| Crystal | Symmetry | lab value | Theory | Remark | ΔE$_f$ [eV per atom] |
|---|---|---|---|---|---|
| monoclinic AgVS$_2$ | C2/m | - | DFT-PBEsol | - | -0.68 |
| orthorhombic ordered Ga$_{0.5}$Al$_{0.5}$N | Pmn2$_1$ | - | MACE-MPA-0+D3(BJ) (machine-learned potential) | - | -1.09 |
| monoclinic FeCo$_2$Pt | Cm | - | DFT-PBEsol | doubtful: it includes the strain energy of another functional's geometry | -0.02 |
| orthorhombic GeSiCSn | Pmm2 | - | SevenNet-0 (machine-learned potential) | doubtful: it relaxed to a cell whose proportions differ from the given one's by over 8% | 0.34 |
| cubic Li$_2$AgPd | Fm$\bar{3}$m | - | RPBE | - | -0.36 |
| HfCo2 | Fd-3m | formation enthalpy -118 kJ/mol (by direct synthesis calorimetry) | DFT-PBEsol | - | -0.40 |
| tetragonal ordered Sn$_{0.5}$Ge$_{0.5}$Se | P4/mmm | - | DFT-PBEsol | - | -0.30 |
| orthorhombic HfNiSi$_2$ | Pmn2$_1$ | - | PET-OMat-S (machine-learned potential) | - | -0.54 |
| Al2Ga2SbAs3 | Pm | - | PET-OMAD-S (machine-learned potential) | - | -0.30 |
| orthorhombic Hf$_2$TiNbN$_4$ | Pmn2$_1$ | - | optB88-vdW | doubtful: it includes the strain energy of another functional's geometry | -1.91 |
| orthorhombic CoNiAl$_2$ | Cmmm | - | DFT-PBEsol | - | -0.64 |
| PtBi2 | P-3m1 | - | DFT-PBEsol | doubtful: it includes the strain energy of another functional's geometry | -0.20 |
| hexagonal nickel selenide | - | NiSe (phase not stated): formation enthalpy -14.1 kcal/mol (298 K) | DFT (LDA) | doubtful: it includes the strain energy of another functional's geometry | -0.28 |
| cubic rhenium ditelluride | Pa$\bar{3}$ | - | DFT (LDA) | - | 0.18 |
| orthorhombic Ru$_3$Ni | Immm | - | DFT-PBE | doubtful: it includes the strain energy of another functional's geometry | 0.33 |
| SrPbO3 | Pm-3m | SrPbO3 (Pnma): formation enthalpy -949.4 kJ/mol (powder, 298.15 K, isoperibol solution calorimetry in 6M HCl) | MACE-MPA-0 (machine-learned potential) | - | -1.77 |